Benchmark for Eu2PI (R-3m)

Lattice constant c
- calculated, DFT (PBEsol): 22.25 Å
- lab: 23.126 Å

Volume
- calculated, DFT (PBEsol): 29.26 Å³/atom
- calculated, r2SCAN+rVV10: 31 Å³/atom
- calculated, SevenNet-l3i5 (machine-learned potential): 32.47 Å³/atom
- calculated, DFT (r2SCAN): 31.87 Å³/atom
- calculated, DFT (PBE): 31.64 Å³/atom
- lab: 32.98 Å³/atom (diffraction)

Lattice constant a
- calculated, DFT (PBEsol): 4.269 Å
- lab: 4.445 Å (diffraction)